L12 TiRh₃
functional: DFT (PBEsol)
atomic volume: 13.7 A^3/atom
lab value: volume 13.96 Å³/atom (diffraction)

alpha-B (R3̄m, no. 166), under biaxial strain of -2.4% in the (101̄0) plane
functional: r2SCAN meta-GGA
hole effective mass m_h* harmonically averaged over directions: 0.258 m_0
lab value: unstrained B (β-rhombohedral, R-3m): hole mass 1.8 m_e

ZnO (F4̄3m, no. 216), under uniaxial strain of -1.2% in the [110] direction
functional: DFT (PBE)
conduction-band effective mass: 0.12 m_0
lab value: unstrained ZnO (wurtzite, P63mc): electron mass 0.28 m_e (isotropic)

CaMg₂Sb₂ (P3̄m1, no. 164), under biaxial strain of -0.5% in the (0001) plane
functional: DFT (PBEsol)
atomic volume: 27.7 A^3/atom
lab value: unstrained CaMg2Sb2 (P-3m1): volume 28.51 Å³/atom (diffraction)

MoAg (Pmma, no. 51), same cell size and shape as MoIr
functional: DFT (PBEsol)
N(E) within ~0.2 eV of E_F: 0.694 states/eV per atom
mean Fermi velocity ⟨v_F⟩: 4.557 10⁵ m/s
direction-averaged Drude plasma frequency: 5.756 eV
⟨ρλ⟩ (orientational average): 8.328 10⁻¹⁶ Ω m²

Ca₂Si (Fm3̄m, no. 225)
functional: DFT (PBEsol)
Poisson's ratio from the Hill-averaged bulk and shear moduli: 0.232
isotropic aggregate V_P: 6.020 km s⁻¹
speed of sound (shear waves, polycrystal): 3.555 km s⁻¹
Debye characteristic temperature from elastic data: 378.2 K

zincblende AlP (F4̄3m, no. 216), under uniaxial strain of +1% in the [111] direction
functional: GW (G₀W₀@PBE)
theoretical smallest valence-to-conduction band gap at the same k-point: 4.065 eV
lab value: unstrained AlP (zincblende, F-43m): smallest direct gap 3.62 eV (298 K)

WMoC (I-4m2)
functional: PET-OMAD-S (machine-learned potential)
remark: without LO-TO splitting
maximum zone-center phonon frequency (no LO-TO splitting): 742 cm-1

PtCu (I41/amd)
functional: PET-OMAD-S (machine-learned potential)
atomic volume: 13.4 A^3/atom

CaCu5-type YCu₅
functional: DFT-LDA
N(E) within ~0.2 eV of E_F: 0.523 states/eV per atom

half-Heusler ScPdSb (F-43m)
functional: DFT (PBEsol)
Poisson's ratio from the Hill-averaged bulk and shear moduli: 0.301
isotropic aggregate V_P: 4.971 km s⁻¹
speed of sound (shear waves, polycrystal): 2.653 km s⁻¹
Debye characteristic temperature from elastic data: 320.9 K

GaAlSb₂ (R3̄m, no. 166)
functional: PET-OMAD-S (machine-learned potential)
atomic volume: 23.2 A^3/atom